compound & symmetry & system & theory & remark & result & experiment \\
\hline
monoclinic Na$_2$In$_2$GeS$_6$ & Cc, no. 9 & - & r2SCANh & - & calculated least direct gap 3.47 eV & band gap = 3.17 eV (powder, 298 K, UV-vis diffuse reflectance) \\
rhombohedral MnPSe$_3$ & R$\bar{3}$, no. 148 & - & r2SCAN+rVV10 & - & cohesive energy 3.53 eV per atom & - \\
cubic ordered Ba$_{0.5}$Sr$_{0.5}$TiO$_3$ & Fm$\bar{3}$m, no. 225 & - & PBE+D3 & - & lattice constant a 7.906 Å & - \\
alpha-Ta2C & P-3m1 & on the r2SCAN structure & RPA & - & cohesive energy 8.45 eV per atom & Ta2C (hexagonal): cohesive energy = 8.58 eV per atom (atomization energy from thermochemical data at 298 K) \\
bismuthinite (Bi$_2$S$_3$) & Pnma, no. 62 & - & r2SCAN+rVV10 & - & bulk modulus 36 GPa & bulk modulus = 36.6 GPa (pressure-volume equation of state) \\
CrBr3 & R-3 & - & r2SCAN-L & in its own antiferromagnetic order & magnetic moment 0.0 μB per atom & saturation moment per atom = 0.75 μB (extrapolated to 0 K) \\
trigonal Cs$_2$HfF$_6$ & P$\bar{3}$m1, no. 164 & - & rVV10 & - & volume 19 Å³ per atom & volume = 19.65 Å³/atom (diffraction) \\
triclinic CuSO$_4$·5H$_2$O & P$\bar{1}$, no. 2 & - & GGA-PBEsol & - & formation energy -1.1 eV per atom & formation enthalpy = -2279.6 kJ/mol for CuSO4(H2O)5 (chalcanthite, 298.15 K) \\
cubic Tl$_3$TaS$_4$ & I$\bar{4}$3m, no. 217 & geometry optimized at the r²SCAN+rVV10 level & QSGW & - & calculated band gap 4.0 eV & band gap = 2.7 eV (optical absorption edge) \\
Bi2Hg3S2Cl8 & C2/m & - & r²SCAN & - & volume 27 Å³ per atom & volume = 26.40 Å³/atom (293 K, diffraction) \\
delafossite CuGaO2 & R-3m & - & PBE0 & - & calculated band gap 3.2 eV & band gap = 2.55 eV (powder, optical absorption) \\
orthorhombic CaTa$_2$O$_6$ & - & - & PBE+D3 & - & calculated least direct gap 3.65 eV & - \\
stibnite Sb$_2$S$_3$ & - & - & r2SCAN+D4 & - & calculated band gap 1.5 eV & band gap = 1.63 eV (300 K, direct) \\
cubic MgNi$_3$C & Pm$\bar{3}$m, no. 221 & - & r²SCAN & - & volume 11 Å³ per atom & - \\
monoclinic Pb$_5$S$_2$I$_6$ & C2/m, no. 12 & - & r²SCAN & - & formation energy -0.7 eV per atom & - \\
Pb3Bi(PO4)3 & Cc & - & BLYP & - & formation energy -1.9 eV per atom & - \\
trigonal SrBi$_2$O$_6$ & P$\bar{3}$1m, no. 162 & structure from r2SCAN relaxation & CAM-B3LYP & - & calculated least direct gap 5.73 eV & - \\
chalcopyrite CuGaSe$_2$ & - & - & PBE0 & - & calculated least direct gap 1.98 eV & band gap = 1.6 eV \\
cubic CuF & F$\bar{4}$3m, no. 216 & - & r2SCAN0 & - & volume 14 Å³ per atom & - \\
tetragonal LiOH & P4/nmm, no. 129 & - & r²SCAN & - & volume 9 Å³ per atom & volume = 9.08 Å³/atom (diffraction) \\
orthorhombic Cu$_3$SbSe$_3$ & Pnma, no. 62 & - & r²SCAN & - & formation energy -0.2 eV per atom & formation enthalpy = -164 kJ/mol (at 298 K, by electromotive force measurements) \\
TiBr4 & Pa-3 & - & r2SCANh & - & formation energy -1.4 eV per atom & formation enthalpy = -619.6 kJ/mol (298 K) \\
malayaite (CaSnSiO$_5$) & - & - & AM05 & - & volume 12 Å³ per atom & volume = 12.17 Å³/atom (diffraction) \\
tetragonal Ba$_2$Cu$_3$O$_4$Cl$_2$ & I4/mmm, no. 139 & - & optB86b-vdW & - & formation energy -1.7 eV per atom & - \\